Calculated properties

Formula	Symmetry	System	experimental value	Method	Result
HfMoN₂	Pnnm, no. 58	+0.5% [010] uniaxial strain	-	GGA-PBEsol	maximum first-shell bond length around nitrogen 2.231 Å; mean transverse strain ε_trans -0.130 %
α-NaS	-	-	NaS (R-3m): volume 26.23 Å³/atom (diffraction)	SCAN	volume 22.2 Å^3/atom